Simulation summary

We ran hybrid DFT (HSE06) on Cu2ZnSiTe2Se2 (P1) and found that its computed least direct gap is 1.69 eV and its computed band gap with spin-orbit coupling is 1.56 eV.

We ran hybrid DFT (HSE06) on Bi2(TeO4)(TeO3)2 (C2/c) and found that its computed least direct gap is 4.23 eV, its density is 6.21 g/cm³ and its energy above competing phases is 65 meV/atom.

When the magnesium scandium chromium sulfide Mg2Sc3CrS8 (R-3m) is calculated with hybrid DFT (HSE06), the computed least direct gap is 2.79 eV.

When K2MnS2 (Ibam) is calculated with hybrid DFT (HSE06), the computed least direct gap is 3.69 eV.

We ran hybrid DFT (HSE06) on β-strontium orthosilicate (P2_1/c) and found that its computed least direct gap is 6.37 eV.

When barium trisulfide (P-42_1m) is calculated with hybrid DFT (HSE06), the computed least direct gap is 2.47 eV. Experiment gives BaS3 (P-421m) an optical gap of 2.6 eV (give or take 0.1, at room temperature, from a Tauc plot of transmittance, on a polycrystalline film).

When YTiO3F (C2/m) is calculated with DFT (r2SCAN), the computed least direct gap is 4.06 eV.

When Cu2GaBSe4 (I-4) is calculated with hybrid DFT (HSE06), the computed least direct gap is 2.11 eV and the computed band gap with spin-orbit coupling is 2.04 eV.